* Ru₂PtNiAl₄ intermetallic [R3̄m, No. 166]: PET-OMat-S (machine-learned potential) polycrystalline shear modulus in the Voigt-Reuss-Hill approximation 87.22 GPa, Hill Young's modulus EH 226.4 GPa, elastic constant C11 318.5 GPa, elastic constant C12 126.5 GPa, elastic constant C13 113.8 GPa, elastic constant C33 332.7 GPa
* ZrTaIr₂ intermetallic [P4/mmm, No. 123]: DFT-r2SCAN a 2.990 angstrom, c 7.526 angstrom, mass density 16.21 g/cc, avg. NN distance rNN 2.778 angstrom, separation of the closest pair of atoms 2.723 angstrom
* VRbP₂S₇ [C2, No. 5], neutral interstitial phosphorus, 33-atom cell, chemical potentials of the pure elements: DFT-r2SCAN formation enthalpy 1.23 eV
* ordered Cd₀.₆Zn₀.₄Se₀.₂Te₀.₈ [I4̄m2, No. 119]: Stillinger-Weber (force field) incompressibility 51 GPa
* molybdenum chromium carbide (MoCrC) [P3m1, No. 156]: PET-OMat-S (machine-learned potential) incompressibility 246 GPa
* Mg₃SSe₂(100) surface [Immm, No. 71], t_film = 9.5 Å: HSEsol ionization energy 5.47 eV
* rhombohedral graphite (C) [R3̄m, No. 166], substitutional phosphorus impurity, 1-in-64 replacement: PBE0-1/3 theoretical largest spacing between adjacent energy levels near the Fermi level 0.379 eV, theoretical occupied-unoccupied gap 0.379 eV, net spin magnetic moment per cell 1 μ_B, maximum site-projected spin moment 0.082 μ_B [measured: undoped C (diamond): band gap = 5.47 eV (near room temperature)]
* Zr3Pt2AuAl3 [P-62m]: DFT (LDA) theoretical energy band gap 0.00 eV
* calcium lanthanum ruthenium oxide (CaLa₂RuO₆) [P2₁/c, No. 14], calcium-site silver, 1-in-4 replacement: EV93 net spin magnetic moment per cell 9.001 μ_B, maximum site-projected spin moment 1.710 μ_B
* ordered Mg₀.₂₅Zn₀.₇₅Se₀.₇₅Te₀.₂₅(112̄0) surface [R3m, No. 160], t_film = 6.2 Å: DFT-HSE06 theoretical direct band gap 2.916 eV
* V₈W intermetallic [I4/mmm, No. 139], (100) facet, t_film = 8.9 Å: SG4 (remark: doubtful: it includes the strain energy of another functional's geometry) surface energy γ 2.86 J m⁻²
* HgHI [P1, No. 1]: rMGGAC (remark: doubtful) hole effective mass (harmonic mean over directions) 3.320 mₑ
* tantalum selenide (TaSe₂) [P6̄m2, No. 187]: r2SCAN+rVV10 atomic volume 22.1 Å3/atom [measured: TaSe2 (P63/mmc): volume = 21.75 Å³/atom (diffraction)]
* Ti4SnBiN2 [P-6m2]: DFT-r2SCAN a 3.239 angstrom, c 13.19 angstrom
* CdLi₂SiTeSe₃ [Cm, No. 8]: DFT-HSE06 polycrystalline shear modulus in the Voigt-Reuss-Hill approximation 16.01 GPa, Hill Young's modulus EH 41.70 GPa, enthalpy of mixing ΔH_mix from the I4̄2m end members Li₂CdSiSe₄ and Li₂CdSiTe₄ 7.542 meV atom⁻¹, νH 0.303, aggregate compressional wave velocity VP 3.654 km/s, transverse acoustic velocity vT in polycrystalline form 1.944 km/s
* Sc4C2SbTe [P-6m2], (11-20) surface, 6.9 Å film: DFT-r2SCAN surface energy γ 1.10 J m⁻²